Simulation summary

When InAsTe2 (space group R-3m, #166) is calculated with r2SCAN+rVV10, the atomic volume is 28.1 Å³ per atom.

When GeSi (space group P63mc, #186) is calculated with r2SCAN, the atomic volume is 21.3 Å³ per atom.

We ran r2SCAN on TiCuH (space group P4/nmm, #129) and found that its atomic volume is 10.2 Å³ per atom.

When RuOsGe3 (space group P-4c2, #116) is calculated with r2SCAN+rVV10, the atomic volume is 15.2 Å³ per atom.

When RbZn4As3 (space group P4/mmm) is calculated with HSE06, the atomic volume is 22.9 Å³ per atom. As measured, it has a volume of 22.52 Å³/atom (200 K, diffraction).

When ScCu2Ge2 (space group I4/mmm, #139) is calculated with r2SCAN, the atomic volume is 15.7 Å³ per atom.

We ran r2SCAN on YCoNiP2 (space group I-4m2) and found that its atomic volume is 13.9 Å³ per atom.

When Th2PaPt4 (space group I-42d, #122) is calculated with r2SCAN, the atomic volume is 23.0 Å³ per atom.

When ScPt (space group Cmcm, #63) is calculated with r2SCAN, the atomic volume is 18.1 Å³ per atom. Measurements on ScPt (Pm-3m) find a volume of 17.48 Å³/atom (diffraction).

When fluorite-type CuAl2 is calculated with r2SCAN+rVV10, the atomic volume is 15.6 Å³ per atom. Experiment gives CuAl2 (I4/mcm) a volume of 14.96 Å³/atom (diffraction).

We ran r2SCAN on Y2CO (space group R-3m, #166) and found that its atomic volume is 15.3 Å³ per atom.

We ran r2SCAN on Sc6IrTe2 (space group P-62m) and found that its atomic volume is 22.1 Å³ per atom.

When RbIBr2 (space group C2/m, #12) is calculated with r2SCAN+rVV10, the atomic volume is 38.3 Å³ per atom.

We ran PBEsol on Pd4HgIn3 (space group Im-3m, #229) and found that its atomic volume is 17.1 Å³ per atom.

We ran r2SCAN+rVV10 on anti-Ruddlesden–Popper Ba4As2O (space group I4/mmm) and found that its atomic volume is 32.5 Å³ per atom.

We ran r2SCAN on CsTaWO6 (space group R3m, #160) and found that its atomic volume is 14.5 Å³ per atom.